Simulation summary

Task: estimate the HSE06@PBE result for diamond (carbon) (biaxially strained by +1% in the (001) plane).
Answer: calculated band gap 4.9 eV
Measurements on unstrained C (diamond, Fd-3m) find a band gap of 5.4 eV (300 K).

Q: What does SevenNet-0 (machine-learned potential) give for hexagonal TaSiC₂ (space group P6₃mc, hexagonal) (remark: doubtful: it relaxed to a cell whose proportions differ from the given one's by over 8%)?
A: The mean atomic volume is 12 Å^3/atom.

Task: estimate the PET-OMat-S (machine-learned potential) result for hexagonal TaMo₂N₃ (space group P6̄m2, hexagonal).
Answer: polycrystalline shear modulus in the Voigt-Reuss-Hill approximation 204.9 GPa, Hill-averaged Young's modulus 511.0 GPa, elastic stiffness constant C11 520.2 GPa, elastic stiffness constant C12 209.6 GPa, elastic stiffness constant C13 218.4 GPa and elastic stiffness constant C33 734.8 GPa

Task: estimate the DFT-PBE result for tetragonal ordered Ti₀.₅Zr₀.₅N (space group P4/mmm, tetragonal).
Answer: unit cell dimension a 3.150 Å, unit-cell edge length c 4.442 Å, mass density 6.296 g/cm3, average nearest-neighbor distance ⟨d_NN⟩ 2.221 Å, min. N–1NN distance 2.221 Å and d_max from N to its first coordination shell 2.227 Å

Task: estimate the PET-OMAD-S (machine-learned potential) result for hexagonal SrHCl (strontium hydride chloride) (space group P6₃/mmc, hexagonal).
Answer: elastic stiffness constant C44 29.31 GPa, ν (Hill average) 0.190, polycrystalline longitudinal elastic wave velocity v_l 4.852 km s⁻¹, polycrystalline transverse sound velocity 3.003 km s⁻¹ and Debye temperature from elastic wave velocities 368.3 K

Task: estimate the DFT-PBEsol result for SnSi3O8 (space group C2).
Answer: formation enthalpy -2.4 eV atom⁻¹

Q: What does MACE-MPA-0 (machine-learned potential) give for tetragonal BaSr₂Ru₃O₉ (space group P4/mmm, tetragonal) (biaxially strained by +1% in the (100) plane)?
A: The mean atomic volume is 13 Å^3/atom.

Task: estimate the DFT-PBE result for B2 RuTa (space group Pm-3m).
Answer: mean atomic volume 16 Å^3/atom
In the lab, it shows a volume of 16.19 Å³/atom (diffraction).

Task: estimate the PBE+U result for cubic Gd₃Cu₆Ga₂ (space group Im3̄m, cubic).
Answer: largest local spin magnetic moment μ_spin 6.960 Bohr magnetons

Task: estimate the PBE+D3(BJ) result for Zn2SO4 (space group P2/c).
Answer: bulk modulus B 52 GPa

Task: estimate the DFT-PBE result for Ba2ZrTiO6 (space group P4/mmm) (at 4 GPa).
Answer: volumetric change -2.405 %

Q: What does PBE+D3(BJ) give for orthorhombic NiO₂ (nickel dioxide) (space group Cmcm, orthorhombic)?
A: The density of states within about 0.2 eV of the Fermi energy is 0.593 states/eV per atom.

Q: What does DFT-PBE give for InGa3N4 (space group P3m1) (+1% biaxial strain in the (0001) plane)?
A: The strain energy per atom is 2.570 meV atom⁻¹ and the mean in-plane stress σ_∥ (positive = tensile) is 3.158 GPa.

Task: estimate the DFT-PBE result for orthorhombic SrCaHf₂O₆ (space group Cmmm, orthorhombic).
Answer: formation enthalpy -3.4 eV atom⁻¹

Task: estimate the DFT (LDA) result for a nanosheet of CuO (cupric oxide).
Answer: density of states within about 0.2 eV of the Fermi energy 0.436 states/eV per atom

Task: estimate the DFT-PBE result for monoclinic Hf₂ZrTiN₄ (space group Cm, monoclinic) (+3% biaxial strain parallel to (010), zero out-of-plane strain).
Answer: density of states within about 0.2 eV of the Fermi energy 0.379 states/eV per atom, strain energy per atom 35.77 meV atom⁻¹ and mean in-plane stress σ_∥ (positive = tensile) 15.76 GPa

Task: estimate the DFT-PBE result for alpha-gallium phosphate (space group P3₁21, trigonal) (biaxially strained by +1.2% in the (0001) plane).
Answer: strain perpendicular to the (0001) plane -0.607 %

Q: What does DFT-PBEsol give for HfSi3O8 (space group Fmm2) (at 6 GPa)?
A: The calculated band gap is 5.0 eV.

Task: estimate the PET-OMAD-S (machine-learned potential) result for monoclinic Sb₃AlPAs₃ (space group Pm, monoclinic).
Answer: polycrystalline shear modulus in the Voigt-Reuss-Hill approximation 25.10 GPa, Hill-averaged Young's modulus 64.27 GPa, ν (Hill average) 0.280, polycrystalline longitudinal elastic wave velocity v_l 3.752 km s⁻¹, polycrystalline transverse sound velocity 2.073 km s⁻¹ and Debye temperature from elastic wave velocities 241.7 K

Task: estimate the SevenNet-l3i5 (machine-learned potential) result for rhombohedral Pb₂Zn₅S₆Se (space group R3m, rhombohedral) (remark: without LO-TO splitting).
Answer: top zone-centre optical mode 303 cm-1

Task: estimate the DFT-r2SCAN result for fluorite-type nickel disilicide (ε = -3% along [001], all other strain components zero) (remark: without LO-TO splitting).
Answer: top zone-centre optical mode 380 cm-1

Q: What does MACE-MPA-0 (machine-learned potential) give for trigonal ZrTiMoN₃ (space group P3m1, trigonal)?
A: The polycrystalline shear modulus in the Voigt-Reuss-Hill approximation is 98.46 GPa, the Hill-averaged Young's modulus is 260.0 GPa, the elastic stiffness constant C11 is 355.0 GPa, the elastic stiffness constant C12 is 169.8 GPa, the elastic stiffness constant C13 is 193.0 GPa and the elastic stiffness constant C33 is 346.6 GPa.

Q: What does vdW-DF-cx give for delta-TiCu (+3.6% axial strain in the [100] direction) (remark: without LO-TO splitting)?
A: The top zone-centre optical mode is 241 cm-1.

Task: estimate the RPBE result for Hf3Zr4Sn (space group Pmm2) (+4.5% uniaxial strain along [001]).
Answer: density of states within about 0.2 eV of the Fermi energy 0.994 states/eV per atom

Q: What does DFT (LDA) give for monoclinic ordered Sn₀.₅Ge₀.₅S (space group Cm, monoclinic)?
A: The average distance from the S site to its 6 nearest neighbors is 2.760 Å.

Q: What does r²SCAN+rVV10 give for tetragonal ordered Sn₀.₅Ge₀.₅O (space group P4/nmm, tetragonal)?
A: The reciprocal of the direction-averaged inverse hole effective mass is 0.880 m_0.

Q: What does PBE+U give for orthorhombic Y₃MnO₆ (space group Cmc2₁, orthorhombic)?
A: The unit cell dimension a is 9.028 Å, the lattice parameter b is 10.90 Å and the unit-cell edge length c is 5.433 Å.

Q: What does DFT-r2SCAN give for cubic lanthanum oxide (space group Ia3̄, cubic) (biaxially strained by +1.6% in the (111) plane) (remark: without LO-TO splitting)?
A: The top zone-centre optical mode is 509 cm-1.
When unstrained La2O3 (P-3m1) is measured, the highest zone-centre phonon is 408 cm⁻¹ (single crystal, Raman spectroscopy).

Q: What does DFT-PBEsol give for B1 zirconium nitride (+3% axial strain in the [111] direction)?
A: The wavenumber of the lowest-lying optical phonon at the Brillouin zone centre (negative if imaginary) is 483.7 cm-1.

Q: What does DFT-PBE give for delta3-molybdenum mononitride (biaxially strained by -2.4% in the (0001) plane)?
A: The unit cell dimension a is 5.612 Å, the unit-cell edge length c is 5.751 Å, the mass density is 9.313 g/cm3, the average nearest-neighbor distance ⟨d_NN⟩ is 2.138 Å, the min. N–1NN distance is 2.121 Å and the d_max from N to its first coordination shell is 2.214 Å.
Experimentally, unstrained MoN (hexagonal) has a density of 9.2 g/cm³ (298 K). Experimentally, unstrained MoN (hexagonal, P63mc) has a = 5.725, c = 5.608 Å (superstructure cell with doubled axes).

Q: What does DFT (LDA) give for rock-salt scandium arsenide?
A: The mean atomic volume is 19 Å^3/atom.
Experimentally, ScAs (Fm-3m) has a volume of 20.39 Å³/atom (diffraction).

Task: estimate the DFT-PBEsol result for tetragonal Ba₂SnZrO₆ (space group P4/mmm, tetragonal).
Answer: bulk modulus B 158 GPa